Computed values

| Compound | Space group | Case | Method | Remark | Result | measured |
|---|---|---|---|---|---|---|
| magnesium scandium sulfide | R-3m | - | rev-vdW-DF2 | - | atomic volume 23.4 Å³ per atom | MgSc2S4 (Fd-3m): volume 21.43 Å³/atom (diffraction) |
| BiIrTe | Pmn2_1 | - | vdW-DF2 | - | atomic volume 28.0 Å³ per atom | - |
| AuSb | P2_1/m | - | DFT (PBEsol) | - | near-Fermi-level density of states (DOS, window half-width ≈ 0.2 eV) 0.427 states/eV per atom; ⟨v_F⟩ 10.38 10⁵ m/s | - |
| Be3Pb3S2Se4 | Cm | +1.5% strain applied along the [010] axis | PBEsol+D3(BJ) | - | strain energy E_s 1.016 meV per atom; uniaxial stress (+ tensile, − compressive) 0.950 GPa | - |
| Ni3Mo | P6_3/mmc | - | hybrid DFT (HSE06) | - | atomic volume 11.5 Å³ per atom | Ni3Mo (Pmmn): volume 11.90 Å³/atom (diffraction) |
| InNiCoSb | Pmma | - | DFT (PBEsol) | - | bulk modulus K 126 GPa | - |
| magnesium molybdate | P4/nbm | - | DFT (r2SCAN) | - | E_f -2.43 eV per atom | MgMoO4 (C2/m): formation enthalpy -1400.8 kJ/mol (298 K) |
| Fe2SrBaO6 | P4/mmm | up-up-down spin configuration | WC | doubtful | total magnetic moment per atom 0.22 μ_B/atom | - |